Task: estimate the DFT-PBE result for the (1 1 0) surface plane of β-brass (CuZn) (Pm-3m, No. 221) (10.5 Å thick film).
Answer: density of electronic states g(E) within roughly 0.2 eV on either side of the Fermi level 0.363 states/eV per atom

Q: What does MACE-MPA-0 (machine-learned potential) give for S5Se2Sn4Te (Cm, No. 8)?
A: The Hill shear modulus is 21.10 GPa, the VRH Young's modulus is 52.41 GPa, the maximum zone-centre phonon frequency ω_max of the modelled cell is 289.4 cm-1, the mixing energy relative to Sn4S5Se3 and Sn4S5Te3 in the R3m structure is 2.624 meV/atom, the ν_VRH is 0.242 and the longitudinal wave speed cL in a polycrystal is 3.577 km/s.

Q: What does DFT-PBE give for a (1 0 0)-oriented Cd5S4Se surface (Imm2, No. 44) (8.3 Å thick film)?
A: The computed Eg (direct) is 1.700 eV.

Task: estimate the DFT-PBE result for Cd2Mg9O12Zn (C2/m, No. 12).
Answer: effective mass of electrons 0.33 m0

Q: What does vdW-DF-cx give for NOTa (C2/m, No. 12) (remark: doubtful)?
A: The effective mass of electrons is 1.16 m0.

Task: estimate the DFT-PBE result for C15 Ir2Sc (Fd-3m, No. 227).
Answer: density of electronic states g(E) within roughly 0.4 eV on either side of the Fermi level 0.750 states/eV per atom

Task: estimate the DFT-PBEsol result for O6TeY2 (R-3, No. 148).
Answer: cell parameter a 5.963 Å and lattice parameter c 15.03 Å

As measured, MgO6Sr2W (I4/m) has an optical gap of 3.6 eV (at room temperature, from the onset of optical absorption).
Task: estimate the DFT (LDA) result for tetragonal MgO6Sr2W.
Answer: computed Eg (direct) 2.934 eV

Q: What does RPBE give for a (1 0 0)-oriented Ge2NiZr surface (Pmn2_1, No. 31) (3.9 Å thick film) (remark: doubtful)?
A: The density of electronic states g(E) within roughly 0.2 eV on either side of the Fermi level is 0.456 states/eV per atom.

Task: estimate the SevenNet-0 (machine-learned potential) result for MoSi4W (C2/m, No. 12).
Answer: volume 13.7 Å³ per atom

Q: What does PBE0@PBE give for a (1 1 0)-oriented cubic AsB surface (F-43m, No. 216) (16.9 Å thick film)?
A: The electron affinity χ is 4.08 eV.

Q: What does PET-OMat-S (machine-learned potential) give for a (1 0 0)-oriented AlTi surface (P4/nmm, No. 129) (8.4 Å thick film)?
A: The surface energy γ is 1.38 J m-2.